Computed values

α-GaPO4 (P3121); HSE06; volume 13.3 Å³/atom; vs observed: volume = 12.74 Å³/atom (293 K, diffraction)
CsSc3O5 (P-6m2); r²SCAN+rVV10; bulk modulus 136 GPa
RuSi2 (Cmce); r2SCAN; volume 13.9 Å³/atom
Ta3Ir4Al2Sb3 (P-43m); evGW0 from r²SCAN; least direct gap by evGW0 1.02 eV
hexagonal YGaO3 (P63cm), (11-20) surface; r2SCAN; ionization energy 6.08 eV
NaBiS2 (I41/amd); HSE06 with spin-orbit coupling; theoretical band gap 0.25 eV; vs observed: NaBiS2 (alloy, Fm-3m): band gap = 1.4 eV (nanostructure, optical absorption)
Sr7Ag24BeF48 (P1); r2SCAN (remark: the magnetic order is undecided); largest atomic moment 0.45 μB; magnetisation 0.00 T; lead of parallel spins over the best other order 0.0 meV per magnetic atom
Cu3Ga2Al2 (P4/mmm), (001) slab; r2SCAN; work function 4.67 eV
NaLi2Sc4W5Co2 (P4/mmm); r2SCAN (remark: the magnetic order is undecided); net moment 0.04 μB/atom
LiBaAl3N4 (P4_2/m); HSEsol; volume 11.8 Å³/atom
LiHfW3S8 (P6_3/mmc), face: (0 0 1); r2SCAN; share of the equilibrium shape on {0001} 68 %
CsLaTe2 (R-3m); r²SCAN+rVV10; shear modulus 15 GPa; Young's modulus 39 GPa
NaW3S7 (P1); HSE06; theoretical least direct gap 2.34 eV; theoretical band gap with spin-orbit coupling 2.05 eV
LuTa3Re3Os (R-3m), (01-12) slab; r2SCAN; work function 3.41 eV
CrTi2N3 (C2/m); r2SCAN; density 5.66 g/cm³; energy above competing phases 50 meV/atom; cohesive energy 6.07 eV/atom; states at Fermi level 0.43 per eV per atom
Ca3CdO4 (I4/mmm); r2SCAN; density 4.54 g/cm³; energy above competing phases 0 meV/atom; cohesive energy 5.07 eV/atom
FeRh2Zn (P4/mmm); r2SCAN; net moment 1.15 μB/atom
Mn2HfO6 (P-31m), (10-11) slab; r2SCAN; surface energy 1.39 J/m2
Lu4ZrN4 (C2/m), (101) slab; r2SCAN; work function 2.27 eV
B2TeO6 (P2_1/c); HSE06; theoretical least direct gap 5.46 eV
sulvanite-type copper vanadium telluride (P-43m), elements: metals; r²SCAN+rVV10 (remark: another defect is cheaper); energy of the cheapest swap of two unlike atoms 2.24 eV
AgAlSiTe4 (I-4); evGW0; theoretical band gap 2.18 eV
Sc2ON2H2 (P-3m1); vdW-DF-cx; energy of formation -1.65 eV/atom
TaIrSn (F-43m); DD-r²SCANH with spin-orbit coupling; theoretical band gap 1.38 eV; vs observed: optical gap = 2.4 eV (diffuse reflectance)
BeGaAsTe (R3m), (01-18) slab; r2SCAN; surface energy 0.60 J/m2
Hf2Ni3Si4 (Cmce); r2SCAN; density 8.98 g/cm³; energy above competing phases -4 meV/atom; cohesive energy 5.80 eV/atom; states at Fermi level 0.33 per eV per atom
Fe5Co6Si (Immm), (123) slab; r2SCAN; work function 4.87 eV
Ba2ScTeO6 (Fm-3m); r2SCAN; shear modulus 89 GPa; Young's modulus 220 GPa
Ti3Al (I4/mmm); r2SCAN; shear modulus 66 GPa; Young's modulus 165 GPa; vs observed: Ti3Al (P63/mmc): shear modulus = 59 GPa, Young's modulus = 144.7 GPa
La2FeB10 (Pbam), (100) slab; r2SCAN; surface energy 2.55 J/m2
PbMgTeO6 (P321); r2SCAN; bulk modulus 130 GPa
RuPdGa2 (Pmma), (001) slab, sites: 2; RPA, on RPBE's structures; adsorption energy of H in the RPA -0.03 eV; adsorption energy of CO in the RPA -0.68 eV; adsorption energy of H less that of CO in the RPA 0.65 eV